Calculated properties

We ran DFT-PBEsol on tetragonal PbTiO3 (P4mm, no. 99) and found that its frequency of the lowest Γ-point optical mode (negative values denote imaginary frequencies) is 90.02 cm⁻¹, its relative permittivity ε_r (electronic contribution, averaged over directions) is 7.170, its static refractive index n(0) averaged over directions is 2.678 and its birefringence n_∥ − n_⊥ relative to the optic axis is -0.109. As measured, it has an electronic permittivity of 6.25 and a refractive index of 2.668 (ceramic, at 633 nm, 300 K, ellipsometry).
We ran SevenNet-l3i5+D3(BJ) (machine-learned potential) on Zn2HfSnO6 (R3, no. 146) and found that its frequency of the lowest Γ-point optical mode (negative values denote imaginary frequencies) is 79.66 cm⁻¹.
We ran MACE-MPA-0 (machine-learned potential) on ordered Sr3Sn0.5Ge0.5O (Imm2, no. 44) and found that its frequency of the lowest Γ-point optical mode (negative values denote imaginary frequencies) is 18.82 cm⁻¹.
When CdZn2Te3 (I-4m2, no. 119) is calculated with Stillinger-Weber (force field), the frequency of the lowest Γ-point optical mode (negative values denote imaginary frequencies) is 60.83 cm⁻¹.
When LiH2OCl (Cmcm, no. 63) (-0.75% biaxial strain in the (100) plane) is calculated with DFT-PBE, the frequency of the lowest Γ-point optical mode (negative values denote imaginary frequencies) is 92.09 cm⁻¹.
When Sc2ZnSi (P4/mmm, no. 123) is calculated with DFT-PBEsol, the frequency of the lowest Γ-point optical mode (negative values denote imaginary frequencies) is 140.6 cm⁻¹.
When HfTiAl3C4 (P-6m2) is calculated with PET-OMat-S (machine-learned potential), the frequency of the lowest Γ-point optical mode (negative values denote imaginary frequencies) is 60.01 cm⁻¹.
When Ba2SnTi3O9 (P4/mmm) is calculated with DFT-PBEsol, the frequency of the lowest Γ-point optical mode (negative values denote imaginary frequencies) is -175.1 cm⁻¹.
We ran MACE-MPA-0 (machine-learned potential) on TiV2NbO8 (C2/m) and found that its frequency of the lowest Γ-point optical mode (negative values denote imaginary frequencies) is -353.9 cm⁻¹.
When ordered Cd0.5Zn0.5O (R3m, no. 160) (+2% biaxial strain in the (0001) plane) is calculated with DFT-PBE, the frequency of the lowest Γ-point optical mode (negative values denote imaginary frequencies) is 64.70 cm⁻¹.
We ran MACE-MPA-0 (machine-learned potential) on Nb3ZrO8 (Pmm2, no. 25) and found that its frequency of the lowest Γ-point optical mode (negative values denote imaginary frequencies) is -98.83 cm⁻¹.
We ran PET-OMat-S (machine-learned potential) on Ba2Ca3As2O2 (I4/mmm, no. 139) and found that its frequency of the lowest Γ-point optical mode (negative values denote imaginary frequencies) is 47.23 cm⁻¹.
When marcasite-type RuAs2 (+3% biaxial strain in the (001) plane) is calculated with SevenNet-l3i5+D3(BJ) (machine-learned potential), the frequency of the lowest Γ-point optical mode (negative values denote imaginary frequencies) is 86.41 cm⁻¹.
When Sr3SbCl3 (Pm-3m) is calculated with PET-OMat-S+D3(BJ) (machine-learned potential), the frequency of the lowest Γ-point optical mode (negative values denote imaginary frequencies) is 45.30 cm⁻¹.
When ordered In0.25Sc0.25Al0.5N (P-42m, no. 111) is calculated with DFT-PBE, the frequency of the lowest Γ-point optical mode (negative values denote imaginary frequencies) is 166.6 cm⁻¹, the relative permittivity ε_r (electronic contribution, averaged over directions) is 6.014, the static refractive index n(0) averaged over directions is 2.452 and the birefringence n_∥ − n_⊥ relative to the optic axis is 0.063.
When theta-Al2O3 is calculated with MACE-MPA-0 (machine-learned potential), the frequency of the lowest Γ-point optical mode (negative values denote imaginary frequencies) is 186.2 cm⁻¹.
We ran MACE-MPA-0 (machine-learned potential) on a two-dimensional crystal of MoTe2 (+4.8% uniaxial strain along a shortest lattice vector) and found that its frequency of the lowest Γ-point optical mode (negative values denote imaginary frequencies) is 107.6 cm⁻¹.
When Zn2InPO2 (I4/mmm, no. 139) is calculated with MACE-MPA-0 (machine-learned potential), the frequency of the lowest Γ-point optical mode (negative values denote imaginary frequencies) is -47.68 cm⁻¹.
When CaGa2Se4 (I-4, no. 82) is calculated with PW91, the frequency of the lowest Γ-point optical mode (negative values denote imaginary frequencies) is 71.32 cm⁻¹.
When ordered Cs0.5Na0.5Cl0.5I0.5 (R3m, no. 160) is calculated with DFT-PBE, the frequency of the lowest Γ-point optical mode (negative values denote imaginary frequencies) is 43.52 cm⁻¹, the relative permittivity ε_r (electronic contribution, averaged over directions) is 2.804, the static refractive index n(0) averaged over directions is 1.675 and the birefringence n_∥ − n_⊥ relative to the optic axis is 0.010.
When a two-dimensional crystal of Sb2Te3 is calculated with DFT-PBE, the frequency of the lowest Γ-point optical mode (negative values denote imaginary frequencies) is 44.21 cm⁻¹.
We ran DFT (LDA) on CaHF (F-43m, no. 216) and found that its frequency of the lowest Γ-point optical mode (negative values denote imaginary frequencies) is 280.9 cm⁻¹, its relative permittivity ε_r (electronic contribution, averaged over directions) is 3.002, its static refractive index n(0) averaged over directions is 1.732 and its birefringence n_∥ − n_⊥ relative to the optic axis is 0.000.
When CaTiO3 (Pm-3m, no. 221) (on the lattice of SrTiO3) is calculated with DFT-PBE, the frequency of the lowest Γ-point optical mode (negative values denote imaginary frequencies) is -176.3 cm⁻¹.
We ran DFT-PBEsol on wurtzite GaAs (P6_3mc, no. 186) (+3.6% uniaxial strain along [0001]) and found that its frequency of the lowest Γ-point optical mode (negative values denote imaginary frequencies) is 60.15 cm⁻¹.